Simulation summary

compound  symmetry  case  method  remark  result  measured
hexagonal ZnTe  P63mc  -3% [0001] uniaxial strain, lateral dimensions fixed  bond-order (force field)  -  lowest zone-centre optic mode frequency (negative when imaginary) 60.85 cm^-1  -
Mg2AsCl  R3m  -  MACE-MPA-0 (machine-learned potential)  doubtful: it relaxed to a cell whose proportions differ from the given one's by over 8%  K0 33 GPa  -
InGaAlP3  P3m1  -  DFT (PBE)  -  average volume per atom 22.6 Å^3/atom  -
W2MoO9  P-3m1  (0001)-plane biaxial strain: +2.4%  MACE-MPA-0 (machine-learned potential)  -  average volume per atom 14.6 Å^3/atom  -
Cd3HgTe4  Cm  (010)-plane biaxial strain: -0.5%  PET-OMAD-S (machine-learned potential)  -  average volume per atom 34.2 Å^3/atom  -
PtP2SnSe6  C2  +1% uniaxial strain along [001], other dimensions held  r2SCAN+rVV10  -  computed band-gap energy 0.72 eV  -
ReMoS4  -  ultrathin sheet  PW91  doubtful: it includes the strain energy of another functional's geometry  E_f -0.60 eV atom⁻¹  -
Mg5ZnSe6  Cmmm  -  DFT (PBEsol)  -  lowest zone-centre optic mode frequency (negative when imaginary) -27.58 cm^-1  -
GaP  R-3m  -2.4% biaxial strain in the (10-10) plane  DFT (PBE)  doubtful  total (electronic + ionic) dielectric constant 13.5  unstrained GaP (cubic, F-43m): static permittivity = 11.1
CuTaTe3  Amm2  -  DFT (PBEsol)  -  average volume per atom 24.2 Å^3/atom  -
MgZn2O3  P3m1  P3m1 ordering, 33% unlike pairs  revPBE  doubtful: it includes the strain energy of another functional's geometry  energy relative to the ordered P63mc structure -0.212 meV/atom  -
alpha-LiAlO2  -  -  mBJ  -  computed direct band gap 8.799 eV  -
Ga3AlN4  P3m1  -  PBEsol+D3  -  average volume per atom 11.4 Å^3/atom  -
rutile ZnF2  -  -  PET-OMAD-S (machine-learned potential)  -  average volume per atom 11.6 Å^3/atom  volume = 11.56 Å³/atom (diffraction)
Ca4Te3Se  Pm-3m  -  SevenNet-0 (machine-learned potential)  -  average volume per atom 31.4 Å^3/atom  -
Cd2AsI  P-6m2  -  LAK  -  DOS within ~0.2 eV of EF 0.167 states/eV per atom; mean Fermi speed 4.426 10⁵ m/s  -